Calculated properties

Compound, Space group, System, measured, Method, Remark, Result
NdAsO4, I41/a, -, -, r²SCAN, -, εs 12.3
Ba2ZnSb2, Ibam, -, -, "AMSET without the carriers' screening of phonons (r²SCAN's bands fitted to HSE06's, with spin-orbit coupling)", -, ratio of POP to total scattering rate for holes in the pristine crystal at T = 900 K 97 %; AMSET peak σS² along the most favorable axis divided by σS² along the least favorable axis at equal p-type doping and 900 K 10.9; maximum p-type power factor along the best axis at 900 K from AMSET 25.4 μW/(cm K²); p-type conductivity at p = 10¹⁹ cm⁻³ and 900 K (AMSET) 22 S/cm; AMSET carrier mobility at a p-type doping level of 10¹⁹ cm⁻³ and T = 900 K 12 cm²/(V s)
Ru2Tl2O7(311) slab, "Fd-3m, no. 227", -, -, r²SCAN, -, E_surf 1.04 J/m²
Gd2Ni2In, Cmmm, (010) surface, -, r²SCAN, -, workfunction 3.74 eV
ZnMnSnO4, P4122, -, -, Boltzmann equation in r²SCAN+U, -, "proportion of κ_lat due to intermode phonon tunnelling at room temperature (Boltzmann transport, r²SCAN+U) 7.48 %; average frequency-normalised phonon broadening at room temperature from r2SCAN+U Boltzmann transport calculations 2.51 %"
Ba6YMnB6O18, "P-1, no. 2", -, -, Boltzmann equation in r²SCAN+U, without scattering by spins, "κ_lat anisotropy ratio (max/min) at room temperature from BTE calculations using r2SCAN with a Hubbard U correction 1.15; κ_lat along the lowest-conductivity axis (T = 300 K, BTE, r²SCAN+U) 2.09 W m⁻¹ K⁻¹; average κ_lat (r2SCAN+U, 300 K) 2.21 W m⁻¹ K⁻¹"
sapphire (Al2O3), -, -, "highest zone-centre phonon 751 cm⁻¹ (corundum, ceramic, Raman backscattering)", r²SCAN, without LO-TO splitting, top zone-centre optical mode 758 cm^-1
MnTi2S6, P-3m1, -, -, Boltzmann equation in r²SCAN+rVV10, -, "r2SCAN BTE coherent share of κ_lat at room temperature 1.53 %; mean relative phonon linewidth at room temperature (BTE, r2SCAN) 4.17 %"
MgAg2SiSe4, "I-42m, no. 121", -, -, "r²SCAN+rVV10 with the gap of HSE06, with independent particles", -, "193 nm k value of the film 1.43; n (film, λ = 193 nm) 2.42"
Tl3PO4, P63, -, -, r²SCAN+rVV10, -, rigidity modulus 14 GPa; E 34 GPa
CdAg4Ge2S7, "Cc, no. 9", -, -, r²SCAN+rVV10, -, formation energy -0.37 eV atom⁻¹
InCd2AgSe4, "I-42m, no. 121", -, -, r²SCAN+rVV10, -, rigidity modulus 13 GPa; E 37 GPa
cubic double perovskite MoYBa2O6, -, -, -, r²SCAN, -, compression modulus 149 GPa
Ni2BaP2, "I4/mmm, no. 139", -, -, r²SCAN+Gutzwiller, -, Gutzwiller mass enhancement m*/m 1.03; Sommerfeld coefficient γ per formula unit in the Gutzwiller approximation 6.4 mJ/(mol K²); single-axis root-mean-square local moment of the most magnetic atom in the Gutzwiller approximation 0.85 Bohr magnetons
Heusler CrRu2Ge, -, -, -, r²SCAN, -, calculated energy band gap 0.13 eV
Sn3CoFe2(001) slab, "Cmmm, no. 65", -, -, r²SCAN, -, E_surf 0.88 J/m²